DFT results

SevenNet-0 (machine-learned potential) run on Sr3O2Se (space group P-3m1) finished: volume = 22 Å³ per atom
LAK run on Pb2SeTe (space group P3m1) finished: volume = 43 Å³ per atom
PET-OMat-S (machine-learned potential) run on Al-Cu compound Al2Cu (space group P-3m1), +1.5% equibiaxial strain in (11-20) finished: volume = 15 Å³ per atom [experiment: unstrained Al2Cu (I4/mcm): volume = 14.96 Å³/atom (diffraction)]
DFT (PBE) run on InGaPSb (space group Pm), -0.75% equibiaxial strain in (001) finished: volume = 28 Å³ per atom
DFT (LDA) run on 2H-tungsten(IV) sulfide (space group P63/mmc) finished: volume = 17 Å³ per atom [experiment: volume = 17.68 Å³/atom (diffraction)]
DFT (PBE) run on W-Mo-Ir-Pt compound WMoIrPt (space group Pmm2), -1% [001] uniaxial strain finished: volume = 15 Å³ per atom
revPBE run on altaite (lead monotelluride), +1% [001] uniaxial strain finished: volume = 37 Å³ per atom [experiment: unstrained PbTe (Fm-3m): volume = 33.36 Å³/atom (120 K, diffraction)]
PET-OMAD-S (machine-learned potential) run on Pd-Ga compound Pd7Ga3 (space group C2/m) finished: volume = 14 Å³ per atom
DFT (PBEsol) run on CdZrO3 (cadmium zirconate) (space group R3c), -1.5% [1-100] uniaxial strain finished: volume = 13 Å³ per atom
DFT (PBE) run on C15 MgZn2 (space group Fd-3m) finished: volume = 17 Å³ per atom [experiment: MgZn2 (P63/mmc): volume = 16.23 Å³/atom (diffraction)]
DFT (LDA) run on Ge4Sn (space group C2/m) finished: volume = 24 Å³ per atom
PBE+U run on strontium niobium chromium oxide (Sr3Nb2CrO9) (space group P-3m1) finished: volume = 13 Å³ per atom
rVV10 run on vanadium niobium sulfide (VNbS4) (space group P-6m2), -2.4% equibiaxial strain in (0001) finished: volume = 18 Å³ per atom
spline MEAM (force field) run on body-centered cubic elemental tantalum, +1% equibiaxial strain in (001) finished: volume = 18 Å³ per atom [experiment: unstrained Ta (Im-3m): volume = 18.06 Å³/atom (diffraction)]
PET-OMat-S (machine-learned potential) run on niobium tungsten oxide (NbWO5) (space group I4mm), under 4.5 GPa pressure finished: volume = 19 Å³ per atom
RPBE run on M-yttrium orthotantalate (space group C2/c) finished: volume = 13 Å³ per atom [experiment: YTaO4 (P2/c): volume = 12.21 Å³/atom (diffraction)]
Stillinger-Weber (force field) run on wurtzite cadmium(II) selenide finished: volume = 28 Å³ per atom [experiment: volume = 28.05 Å³/atom (diffraction)]
DFT (r2SCAN) run on tantalum niobium sulfide (TaNbS5) (space group P1) finished: volume = 23 Å³ per atom
PW91 run on rock salt lithium bromide (space group Fm-3m), under 3 GPa pressure finished: volume = 19 Å³ per atom [experiment: LiBr (Fm-3m) at ambient pressure: volume = 20.81 Å³/atom (diffraction)]
MACE-MPA-0 (machine-learned potential) run on rock salt sodium iodide, -1.2% equibiaxial strain in (001) finished: volume = 34 Å³ per atom [experiment: unstrained NaI (Fm-3m): volume = 33.90 Å³/atom (diffraction)]
DFT (PBE) run on AuCuSn2 (space group P-3m1), -2.4% biaxial strain in the (10-10) plane finished: volume = 21 Å³ per atom
DFT (PBE) run on In2O (space group Pn-3m) finished: volume = 22 Å³ per atom
PET-OMat-S (machine-learned potential) run on strontium tin sulfide (SrSnS3) (space group R3m), under 3 GPa pressure finished: volume = 23 Å³ per atom
DFT (r2SCAN) run on copper gallium nitride (Cu3GaN) (space group Pm-3m) finished: volume = 12 Å³ per atom
DFT (PBEsol) run on Gd-Au-Ga-Bi compound Gd2Au2GaBi (space group P-6m2) finished: volume = 23 Å³ per atom
DFT (PBE) run on Pd (space group Fm-3m) finished: volume = 15 Å³ per atom [experiment: volume = 14.75 Å³/atom (diffraction)]
DFT (r2SCAN) run on BiCrO3 (bismuth chromite) (space group R32) finished: volume = 13 Å³ per atom [experiment: BiCrO3 (C2/c): volume = 11.77 Å³/atom (80 K, diffraction)]
DFT (PBEsol) run on La8N4S3Se3 (space group Pm) finished: volume = 24 Å³ per atom
DFT (r2SCAN) run on YScO3 (yttrium orthoscandate) (space group Pm-3m) finished: volume = 13 Å³ per atom
BLYP run on platinum cobalt nickel silicide (PtCoNiSi6) (space group I4mm) finished: volume = 15 Å³ per atom
PET-OMAD-S (machine-learned potential) run on Li2CdZnP2 (space group R3m) finished: volume = 17 Å³ per atom
MACE-MPA-0 (machine-learned potential) run on titanium nickel silicide (Ti3NiSi4) (space group Pm), -1.5% [001] uniaxial strain finished: volume = 14 Å³ per atom